Computed values

| formula | symmetry | case | method | remark | result | measured |
|---|---|---|---|---|---|---|
| As2Fe4Sc | P42/mnm, no. 136 | - | PET-OMat-S (machine-learned potential) | - | Voigt–Reuss–Hill shear modulus 68.85 GPa; Young's modulus (Voigt–Reuss–Hill average) 170.8 GPa; elastic modulus C11 157.4 GPa; elastic modulus C12 75.84 GPa; elastic modulus C13 78.21 GPa; elastic modulus C33 220.6 GPa | - |
| Cu2SiSe3 | Cmc21 | - | MACE-MPA-0 (machine-learned potential) | - | bulk modulus B0 60 GPa | - |
| Mo3Nb2Ta(1 1 0) | P4/mmm, no. 123 | thickness t = 6.8 Å | DFT-r2SCAN | - | vacuum work function 4.65 eV | - |
| Cu4O3 | I41/amd, no. 141 | - | DFT-HSE06 | - | average DOS within approximately ±0.4 eV of the Fermi level 0.000 states/eV per atom; max. atomic spin moment ms 0.726 μ_B | ordered moment = 0.46 μB (single crystal, for Cu, single-crystal neutron diffraction) |
| GeMgO6Sn2 | R3, no. 146 | Pb_Sn center (site 2 of 2), 1/8 substitution | r2SCAN0 | - | theoretical maximum bandgap in the neighbourhood of the Fermi energy 2.901 eV; theoretical gap between the highest occupied and lowest unoccupied levels 2.901 eV | - |
| UN2 (uranium dinitride) | Fm-3m, no. 225 | (1 1 1) slab, thickness t = 15.1 Å | rSCAN | doubtful: it includes the strain energy of another functional's geometry | γ_surf 1.11 J m⁻² | - |
| NaO6RbTa2 | P4/mmm, no. 123 | neutral v_O center (2-fold site), 30-atom supercell | BLYP | - | theoretical maximum bandgap in the neighbourhood of the Fermi energy 1.966 eV; theoretical gap between the highest occupied and lowest unoccupied levels 0.000 eV | - |
| Au3Pt2(10-11) | R-3m, no. 166 | thickness t = 7.3 Å | DFT-PBEsol | - | average DOS within approximately ±0.2 eV of the Fermi level 0.744 states/eV per atom | - |